| Crystal | Space group | Case | Method | Remark | Result | lab value |
|---|---|---|---|---|---|---|
| zinc-blende CdSe | - | - | r2SCAN+rVV10 | - | mean atomic volume 28.4 Å^3/atom | CdSe (P63mc): volume 28.05 Å³/atom (diffraction) |
| CaAgGe | C2/m | - | DFT (r2SCAN) | - | modulus of rigidity 32 GPa; Young's modulus E 83 GPa | - |
| Ni2Sn | P63/mmc | - | DFT (r2SCAN) | - | B0 166 GPa | - |
| Pd16B3 | C2/c | - | DFT (r2SCAN) | - | calculated electronic band gap 0.00 eV | - |
| Sc2InS | R-3m | - | DFT (r2SCAN) | - | B0 81 GPa | - |
| La-Pt-Zn compound LaPt4Zn6 | P-6m2 | - | RPBE | - | energy of adsorption of Cl minus that of OH using the Hammer–Hansen–Nørskov revised PBE (RPBE) functional -0.68 eV | - |
| La9Sb5O5 | P4/n | - | r2SCAN+rVV10 | - | net spin moment 0.00 μB per atom | - |
| (0001) Bi3AsTe6 surface | R3m | - | band alignment in G0W0 (on r2SCAN's bands) | from the mean of two unlike faces | G₀W₀ ionisation potential (IP) 5.34 eV; electron affinity from one-shot GW 4.83 eV; hole barrier height from Si (G0W0, most stable facet) -0.60 eV; G0W0 min(CBO, VBO) vs. Si -0.60 eV; G0W0 electron injection barrier from Si at the most stable facet -0.21 eV | - |
| CoTaO4 (cobalt tantalum oxide) | I41md | spin polarization neglected | r2SCAN+rVV10 | - | formation energy from the elements -2.34 eV atom⁻¹ | - |
| A15 Mo3Pt | Pm-3n | - | DFT (r2SCAN) | - | theoretical density 12.95 g/cm^3; energy relative to competing phases 70 meV/atom; cohesive energy Ec 5.75 eV atom⁻¹; DOS at the Fermi level 0.94 per eV per atom | - |
| Ti8SnSi7 | P-1 | - | DFT (r2SCAN) | - | calculated electronic band gap 0.00 eV | - |
| Co9Ge4B2 | I-42m | - | DFT (r2SCAN) | - | formation energy from the elements -0.11 eV atom⁻¹ | - |
| sulvanite-type Cu3VTe4 | P-43m | - | hybrid DFT (HSE06) | - | calculated electronic band gap 1.10 eV | - |
| ZnHf6N3 (zinc hafnium nitride) | P21/m | - | r2SCAN+rVV10 | - | formation energy from the elements -1.25 eV atom⁻¹ | - |
| PrZnAl | C2/m | - | DFT (r2SCAN) | - | modulus of rigidity 44 GPa; Young's modulus E 106 GPa | - |
| PrPtBi | F-43m | (331) surface | r2SCAN+rVV10 | - | surface energy 1.37 J m-2 | - |
| HfCrB4 (hafnium chromium boride) | Pbam | - | DFT (r2SCAN) | - | B0 258 GPa | - |
| CsCdInF6 (cesium cadmium indium fluoride) | Imma | - | DFT (r2SCAN) | - | formation energy from the elements -2.77 eV atom⁻¹ | - |
| RuMo17N36 | Cm | - | hybrid DFT (HSE06) | - | calculated electronic band gap 0.69 eV | - |
| LaSc15In32O72 (lanthanum scandium indium oxide) | P3 | - | DFT (r2SCAN) | - | formation energy from the elements -2.47 eV atom⁻¹ | - |
| Y-Pd-Cd compound Y11Pd4Cd9 | Cmmm | - | DFT (r2SCAN) | - | formation energy from the elements -0.59 eV atom⁻¹ | - |
| olivine-type CoLiPO4 | - | - | r2SCAN+U | - | calculated lowest direct bandgap 3.39 eV | optical gap 4.6 eV (powder, main absorption edge in diffuse reflectance) |
| ordered Hg0.2Zn0.8S | I-4 | - | r2SCAN+rVV10 | - | modulus of rigidity 30 GPa; Young's modulus E 79 GPa | - |
| Ti3AuO (titanium gold oxide) | Pm-3m | - | DFT (r2SCAN) | - | mean atomic volume 13.9 Å^3/atom | - |